Calculated properties

formula & space group & system & method & result & measured \\
\hline
Lu2Mg2O5 & #63 & - & r2SCAN & ΔHf -3.35 eV atom⁻¹ & - \\
Ca7PbCu8O16 & P4/mmm & (001) surface & r2SCAN & surface energy γ 1.07 J/m2 & - \\
Nb4Os4SnSb3 & #215 & - & r2SCAN & incompressibility 193 GPa & - \\
(100)-oriented NiRhPt2 surface & #123 & - & r2SCAN & surface energy γ 2.17 J/m2 & - \\
RHO-type zeolite SiO2 & - & - & r2SCAN & incompressibility 62 GPa & SiO2 (rutile-type (stishovite), P42/mnm): bulk modulus 309.9 GPa (300 K, X-ray diffraction in diamond anvil cell) \\
CsLa3SnTe3 & #59 & - & r2SCAN+rVV10 & density 5.62 g/cm³; E_hull (compound itself excluded from the hull) 18 meV atom⁻¹; E_coh 4.64 eV atom⁻¹ & - \\
(0001)-oriented LaPt4Hg surface & #186 & - & r2SCAN & surface energy γ 1.21 J/m2 & - \\
hexagonal YGaO3 & #185 & - & an optimally tuned hybrid with spin-orbit coupling & calculated band gap Eg 5.51 eV & - \\
Ni2GaAl & P-6m2 & - & r2SCAN & volume 13.8 Å^3/atom & - \\
(21-31)-oriented ScTaGe surface & #189 & - & r2SCAN & surface energy γ 1.96 J/m2 & - \\
Bi5Sc3O12 & #217 & - & r2SCAN & total magnetic moment per atom 0.00 μB per atom & - \\
TaNb3N5 & #8 & - & PBEsol & volume 11.0 Å^3/atom & - \\
Ti2CN & #123 & neutral missing N atom & r2SCAN & vacancy-induced change in total magnetic moment 0.00 Bohr magnetons & - \\
Li7Hf14N18 & P-3 & - & r2SCAN & total magnetic moment per atom 0.00 μB per atom & - \\
(0001)-oriented Al2TiTe4 surface & #160 & - & r2SCAN+rVV10 & surface energy γ 0.13 J/m2 & - \\
CsYSc4Zr2N8 & #11 & - & r2SCAN & density 5.04 g/cm³; E_hull (compound itself excluded from the hull) 57 meV atom⁻¹; E_coh 6.24 eV atom⁻¹ & - \\